Computed values

rhombohedral LaAlO3 (space group R-3c) by HSE06@PBE -> calculated direct band gap 5.879 eV [expt.: band gap = 5.6 eV (single crystal, optical measurement)]
wurtzite CdS (space group P63mc) by PBE -> calculated VBM–CBM gap 1.22 eV [expt.: band gap = 2.42 eV (bulk)]
ordered Ge0.625Si0.375 (space group Cm), -1% uniaxial strain along [010] by PBE (remark: doubtful: the gap is so narrow that the bands may be crossed or inverted) -> calculated direct band gap 0.034 eV
CdZnSSe (space group P3m1) by r²SCAN -> volume 23.9 Å³/atom
hexagonal GaTe by rev-vdW-DF2 -> formation energy per atom -0.32 eV atom⁻¹ [expt.: GaTe (C2/m): formation enthalpy = -78 kJ/mol (298 K, calorimetry)]
Ru2PtCoSi4 (space group Pm) by MACE-MPA-0 (machine-learned potential) -> formation energy per atom -0.63 eV atom⁻¹
WSiO4 (space group P-421m) by CHGNet 0.3.0 (machine-learned potential) -> volume 10.1 Å³/atom
BaPbFeBiO6 (space group F-43m), spins ferromagnetic by r²SCAN (remark: doubtful: it includes the strain energy of another functional's geometry) -> formation energy per atom -1.64 eV atom⁻¹
ordered WS1.2Se0.8 (space group Cm), -0.8% biaxial strain in the (001) plane by r2SCAN+D3(BJ) (remark: doubtful) -> average electron effective mass 0.55 mₑ
Mg2Zn2S3Se (space group P3m1), +2.4% biaxial strain in the (10-10) plane by PBEsol -> reciprocal of the direction-averaged inverse hole effective mass 0.552 mₑ, strain-induced change in total energy 7.304 meV/atom, average in-plane stress (σ_xx + σ_yy)/2 (tensile > 0) 2.386 GPa
Mg3Zn2CdO6 (space group Pm), -2.4% uniaxial strain along [010] by vdW-DF-C09 -> calculated VBM–CBM gap 1.17 eV
PbCd3Se2Te2 (space group Pm) by PBE -> volume 35.3 Å³/atom
HfTe2 (space group Pa-3) by optB88-vdW -> G_VRH 26.46 GPa, Hill Young's modulus E_H 70.46 GPa, energy relative to the 1T phase 308.0 meV/atom, Hill-averaged Poisson ratio 0.331, polycrystalline P-wave velocity 3.626 km/s, aggregate shear-wave velocity V_S 1.821 km/s
WSSe, 2D sheet, +2% uniaxial strain along a shortest lattice vector by HSE06@PBE -> calculated direct band gap 2.027 eV
Fe2PtPd (space group P4/mmm) by EAM (force field) -> volume 13.1 Å³/atom
TiTaNbSi3 (space group I4mm) by SevenNet-l3i5 (machine-learned potential) -> softest optical mode frequency at q = 0 (negative if unstable) 46.30 cm^-1
BaHf2O5 (space group C2/m), +2.25% uniaxial strain along [010] by MACE-MPA-0 (machine-learned potential) -> strain-induced change in total energy 4.751 meV/atom, axial stress under uniaxial loading (tensile positive) 4.431 GPa
LiSbO2 (space group P4mm), +1.6% uniaxial strain along [110], other dimensions held by GW (G0W0@PBE) -> calculated VBM–CBM gap 2.40 eV
GaNbO4 (space group Cmmm) by HSE06 -> calculated VBM–CBM gap 3.05 eV
HfPdSe4 (space group P2/m) by PBEsol -> calculated VBM–CBM gap 0.00 eV
Tb2BiO2 (space group I4/mmm), -3% biaxial strain in the (100) plane by PBE -> lattice parameter c 13.24 Å, ρ 9.172 g/cm3, mean distance to the closest neighbouring atom 2.487 Å, shortest center-to-vertex distance in the O coordination polyhedron 2.226 Å, d_max from O to its first coordination shell 2.273 Å, strain perpendicular to the (100) plane 2.334 % [expt.: unstrained Tb2BiO2 (I4/mmm): c = 13.32 Å (powder)]
ZrPtS4 (space group P2/m) by MACE-MPA-0+D3(BJ) (machine-learned potential) -> G_VRH 21.47 GPa, Hill Young's modulus E_H 56.45 GPa, Hill-averaged Poisson ratio 0.314
TiSn3S7Te (space group R3m) by PET-MAD-S 1.6 (machine-learned potential) -> incompressibility 46 GPa
L12 AuCu3 (space group Pm-3m) by PW91 -> N(E) within ~0.2 eV of E_F 0.292 states/eV per atom, G_VRH 45.82 GPa, Hill Young's modulus E_H 125.1 GPa, second-order elastic constant C11 184.5 GPa, second-order elastic constant C12 140.5 GPa, second-order elastic constant C44 74.50 GPa [expt.: C11 = 190.7 GPa (fcc, single crystal, ordered), C12 = 138.3 GPa (fcc, single crystal, ordered), C44 = 66.3 GPa (single crystal); AuCu3 (fcc, Fm-3m): Young's modulus = 114.74 GPa (polycrystal)]
IrPt (space group R-3m) by LDA -> N(E) within ~0.2 eV of E_F 1.266 states/eV per atom, average v_F 5.028 10⁵ m/s
β-PbO, started as Pbcm by rev-vdW-DF2 -> volume 19.6 Å³/atom [expt.: volume = 19.08 Å³/atom (diffraction)]
MnAs (space group Pnma), -1% biaxial strain in the (001) plane by PBEsol -> volume 13.5 Å³/atom
TaNb2N3 (space group R32), -2% biaxial strain in the (0001) plane by PET-MAD-S 1.6 (machine-learned potential) -> volume 10.5 Å³/atom
HfWTi2Si4 (space group Pm), +1% uniaxial strain along [010] by PBEsol -> lattice constant a 4.982 Å, lattice constant b 3.740 Å, lattice parameter c 6.406 Å, ρ 7.936 g/cm3, mean distance to the closest neighbouring atom 2.490 Å, shortest center-to-vertex distance in the Si coordination polyhedron 2.405 Å
ZrPtS2Se2, 2D sheet, +1.5% uniaxial strain in its plane, at right angles to a shortest lattice vector by PBE -> reciprocal of the direction-averaged inverse hole effective mass 0.357 mₑ, strain-induced change in total energy 1.339 meV/atom, uniaxial stress (tension positive) 0.798 N/m
RuMo5N6 (space group P-3m1) by PBE -> ρ 9.191 g/cm3, mean distance to the closest neighbouring atom 2.163 Å, lattice constant a 2.863 Å, lattice parameter c 16.92 Å, average Ru-site bond length (6 nearest neighbors) 2.174 Å
WTiO4 (space group Cmmm) by TPSS -> N(E) within ~0.2 eV of E_F 0.584 states/eV per atom